Calculated properties

* Ga4P3As [#156]: SevenNet-l3i5+D3(BJ) (machine-learned potential) formation enthalpy -0.4 eV per atom
* HgMg2P2 [#156]: GGA-PBEsol formation enthalpy -0.4 eV per atom
* SnYN2 [#166]: GGA-PBEsol formation enthalpy -0.6 eV per atom
* GaVZr [#129]: revTPSS (remark: doubtful: it includes the strain energy of another functional's geometry) formation enthalpy -0.5 eV per atom
* Al5Sb2As3 [Cm]: SCAN+rVV10 (remark: doubtful: it includes the strain energy of another functional's geometry) formation enthalpy -0.4 eV per atom
* AlBa2AsO6 [#225]: r²SCAN formation enthalpy -2.5 eV per atom
* NiIn5 [#123]: PET-OMat-S (machine-learned potential) formation enthalpy 0.0 eV per atom
* VZr2S6 [P-31m]: LDA (remark: doubtful: it includes the strain energy of another functional's geometry) formation enthalpy -1.4 eV per atom
* V2Se3 [#167]: PET-OMat-S (machine-learned potential) (remark: not the ground state) formation enthalpy -0.7 eV per atom
* PdTaGe [#187]: RPA@r2SCAN formation enthalpy -0.3 eV per atom
* MoPd4 [#166]: HSE06 (remark: doubtful: it includes the strain energy of another functional's geometry) formation enthalpy 0.0 eV per atom
* In2Rh [#140]: WC formation enthalpy -0.3 eV per atom
* Li2GeSeTe [#11]: LAK (remark: doubtful: it includes the strain energy of another functional's geometry) formation enthalpy -0.7 eV per atom
* GaAlIn2S6 [#1]: PET-MAD-S 1.6 (machine-learned potential) formation enthalpy -0.9 eV per atom
* BiSrSe3 [#12]: HSE06 formation enthalpy -1.0 eV per atom
* copper aluminum telluride (CuAlTe2) [#115]: SCAN+rVV10 formation enthalpy -0.4 eV per atom
* Au3Na2KAs2 [#166]: PBEsol+D3 formation enthalpy -0.3 eV per atom
* IrTiGe [#187]: OFR2 formation enthalpy -0.7 eV per atom
* Au2ScMgSi2 [#187]: r²SCAN formation enthalpy -0.6 eV per atom
* AlFeMn2 [#216]: PET-OMat-S (machine-learned potential) formation enthalpy -0.2 eV per atom
* AlFe2Mn [#225]: GGA-PBEsol (remark: not the ground state) formation enthalpy -0.2 eV per atom
* InRh2Ba [#166]: r²SCAN formation enthalpy -0.4 eV per atom
* Ag2O [P42/mnm]: r²SCAN formation enthalpy -0.1 eV per atom [measured: Ag2O (Pn-3m): formation enthalpy -31 kJ/mol (298 K, Kubaschewski thermochemical tables)]
* KYNa2I5Br [#1]: TM (remark: doubtful: it includes the strain energy of another functional's geometry) formation enthalpy -1.6 eV per atom